DFT results

Q: What does SevenNet-l3i5+D3(BJ) (machine-learned potential) give for HfZr4O10 (I4/mmm, tetragonal) (biaxially strained by -0.75% in the (001) plane)?
A: The strain energy E_s is 1.897 meV atom⁻¹ and the average in-plane stress (tensile positive) is -3.591 GPa.

Q: What does Stillinger-Weber (force field) give for Zn2SSe (P-4m2, tetragonal)?
A: The V/N is 21 Å³ per atom.

Task: estimate the RPBE result for LaIrSi3 (I4mm, tetragonal).
Answer: ΔE_f -0.8 eV per atom

Task: estimate the PET-OMat-S (machine-learned potential) result for AuTe2I (Pmma, orthorhombic) (biaxially strained by +2.4% in the (001) plane).
Answer: V/N 33 Å³ per atom
Measurements on unstrained AuTe2I (Pmma) find a volume of 30.24 Å³/atom (diffraction).

Task: estimate the r2SCAN result for RuNbO4 (Cmmm, orthorhombic) (at 5 GPa).
Answer: net magnetization 0.2 Bohr magnetons per atom

Task: estimate the PBE result for a sheet of BiSb3S6.
Answer: average nearest-neighbor distance ⟨d_NN⟩ 2.575 Å, out-of-plane distance between the outermost atoms 6.599 Å, unit-cell parameter a 3.909 Å, b-axis lattice constant 7.266 Å and average first-shell bond length around the S site 2.857 Å

Task: estimate the MACE-MPA-0+D3(BJ) (machine-learned potential) result for Al2GaP2As (P3m1, trigonal) (uniaxial [11-20] strain of -1%).
Answer: V/N 21 Å³ per atom

Q: What does PBEsol give for GaAlAs2 (Pmn21, orthorhombic)?
A: The polycrystalline transverse sound velocity is 2.987 km/s and the Debye temperature Θ_D from the average sound velocity is 348.6 K.

Task: estimate the LDA result for NiZnSn2 (P-3m1, trigonal).
Answer: c13 67.41 GPa, c33 183.0 GPa, c44 61.54 GPa, Poisson's ratio (Voigt–Reuss–Hill average) 0.306, longitudinal sound speed in the polycrystalline material 4.492 km/s and polycrystalline transverse sound velocity 2.374 km/s

Task: estimate the PBEsol result for TiSiC2 (R3m, rhombohedral) (uniaxial [0001] strain of +0.8%).
Answer: mean lateral strain ε_lat -0.172 %

Task: estimate the r2SCAN result for NaOsCa2O6 (Fm-3m, cubic).
Answer: ΔE_f -2.0 eV per atom

Q: What does GFN1-xTB (tight binding) give for 14H-SiC (P3m1) (+0.75% biaxial strain in the (10-10) plane)?
A: The strain energy E_s is 1.762 meV atom⁻¹ and the average in-plane stress (tensile positive) is 3.318 GPa.

Q: What does WC give for cubic TaAgO3?
A: The ΔE_f is 0.4 eV per atom.

Task: estimate the PBE result for Cs4BiNbCl12 (P-3m1, trigonal).
Answer: hole conductivity effective mass (directional harmonic mean) 3.138 m_0

Q: What does PET-OMat-S (machine-learned potential) give for WTi3Si3Ge (Pm, monoclinic) (biaxially strained by -1.2% in the (001) plane)?
A: The strain energy E_s is 3.468 meV atom⁻¹ and the average in-plane stress (tensile positive) is -2.957 GPa.

Task: estimate the PW91 result for NbAsP (Cm) (-2.25% uniaxial strain along [010], other dimensions held).
Answer: electronic density of states near the Fermi level (within about 0.4 eV) 0.152 states/eV per atom

Q: What does MACE-MPA-0+D3(BJ) (machine-learned potential) give for LaGaBi2O6 (R3, rhombohedral)?
A: The ΔE_f is -2.1 eV per atom.

Q: What does PET-OMAD-S (machine-learned potential) give for Mg4S2SeTe (R3m)?
A: The ΔE_f is -1.2 eV per atom.

Task: estimate the PBEsol result for CrMoN2 (P63/mmc, hexagonal) (remark: doubtful).
Answer: electronic density of states near the Fermi level (within about 0.2 eV) 0.644 states/eV per atom

Task: estimate the PBE result for WMo2 (P-3m1, trigonal) (uniaxial [0001] strain of +3%).
Answer: electronic density of states near the Fermi level (within about 0.2 eV) 0.578 states/eV per atom, mean magnitude of the group velocity on the Fermi surface 7.212 10⁵ m/s and axial stress under uniaxial loading (tensile positive) 8.070 GPa

Q: What does PET-MAD-S 1.6 (machine-learned potential) give for Sn4S4SeTe3 (R3m)?
A: The c44 is 16.48 GPa, the Poisson's ratio (Voigt–Reuss–Hill average) is 0.309, the longitudinal sound speed in the polycrystalline material is 3.382 km/s, the polycrystalline transverse sound velocity is 1.776 km/s and the Debye temperature Θ_D from the average sound velocity is 194.3 K.

Q: What does HSE06 give for W2Hf2SeSTe6 (Pm) (on the lattice of W2Mo2SeSTe6)?
A: The calculated bandgap energy is 0.0 eV.

Task: estimate the GFN1-xTB (tight binding) result for Cu3AgBr4 (P-43m, cubic) (biaxially strained by +1% in the (001) plane).
Answer: strain energy E_s 0.491 meV atom⁻¹ and average in-plane stress (tensile positive) 0.299 GPa

Q: What does PBE give for ScGa2AlO6 (R3, rhombohedral)?
A: The V/N is 10 Å³ per atom.